ordered CsSnBr<sub>1.5</sub>I<sub>1.5</sub> (Pmmm)
functional: PBE
calculated band gap: 0.42 eV
experiment: CsSnBr1.5I1.5 (alloy, Pm-3m): band gap = 1.56 eV (diffuse reflectance)

FeB<sub>3</sub>N<sub>4</sub> (P-6m2)
functional: GFN1-xTB (tight binding)
calculated band gap: 0.00 eV